Simulation summary

We ran SevenNet-l3i5 (machine-learned potential) on HfCo6Ge6 in P6/mmm (-0.8% uniaxial strain along [1-100]) and found that its atomic volume is 13.2 Å3/atom.
We ran r²SCAN on orthorhombic Pt3 Rh6 Ta1 Ti2 in Pmm2 and found that its atomic volume is 14.4 Å3/atom.
When orthorhombic As2 Ga2 In1 Sb1 in Imm2 (-2% biaxial strain in the (001) plane) is calculated with GGA-PBEsol, the atomic volume is 25.7 Å3/atom.
We ran GGA-PBE on trigonal Al5 N6 Y1 in P3m1 (+4.5% biaxial strain in the (11-20) plane) and found that its atomic volume is 12.6 Å3/atom.
We ran r2SCAN+D3(BJ) on trigonal Pt1 S1 Te1 in P3m1 and found that its atomic volume is 20.8 Å3/atom.
When GeSb2Te4 in R-3m (-1% uniaxial strain along [1-100]) is calculated with SevenNet-l3i5 (machine-learned potential), the atomic volume is 30.6 Å3/atom.
When monoclinic ordered Hf0.25Zr0.5Ti0.25O2 in Pm is calculated with GGA-PBEsol, the atomic volume is 19.7 Å3/atom.
We ran PET-OMat-S (machine-learned potential) on rhombohedral Cd1 Cu1 S2 in R3m and found that its atomic volume is 21.5 Å3/atom.
We ran PBE+D3(BJ) on Al2NP in P3m1 and found that its atomic volume is 14.9 Å3/atom.
When rhombohedral Al2 Ga1 In4 P7 in R3m is calculated with GGA-PBE, the atomic volume is 24.0 Å3/atom.
We ran GGA-PBEsol on tetragonal Na1 Sb1 in P4/mmm and found that its atomic volume is 25.2 Å3/atom. In the lab, Na1 Sb1 (P21/c) shows a volume of 29.80 Å³/atom (diffraction).
We ran SevenNet-0 (machine-learned potential) on monoclinic Fe4 Ni3 Pt1 in C2/m (+1% biaxial strain in the (001) plane) and found that its atomic volume is 11.9 Å3/atom.
When monoclinic Au1 Cu3 Sn4 in C2/m is calculated with PET-OMAD-S (machine-learned potential), the atomic volume is 19.3 Å3/atom.
We ran GFN1-xTB (tight binding) on Ti4AlN3 in P63/mmc (+1% biaxial strain in the (0001) plane) and found that its atomic volume is 10.4 Å3/atom. In the lab, unstrained Ti4AlN3 (P63/mmc) shows a volume of 11.33 Å³/atom (diffraction).
We ran PET-OMat-S (machine-learned potential) on MgZnO2 in P3m1 (+0.8% uniaxial strain along [0001]) and found that its atomic volume is 12.3 Å3/atom.
When tetragonal La1 Ni2 Sn2 in I4/mmm is calculated with GGA-PBE, the atomic volume is 21.2 Å3/atom.